Calculated properties

- sinhalite (MgAlBO4), neutral V_B center: r2SCAN meta-GGA vacancy-induced change in total magnetic moment 3 Bohr magnetons
- MgPd2Tl (No. 225): r2SCAN+rVV10 volumetric mass density 10.82 g/cc, decomposition energy (negative if stable) 16 meV atom⁻¹, cohesive energy per atom 3.72 eV atom⁻¹, N(EF) 0.36 per eV per atom
- NdInTe4 (P4/nbm): r2SCAN+rVV10 cell volume per atom 33.4 Å³ per atom
- KBrO3 (No. 160): r2SCAN meta-GGA cell volume per atom 16.9 Å³ per atom; vs measured: volume 16.95 Å³/atom (diffraction)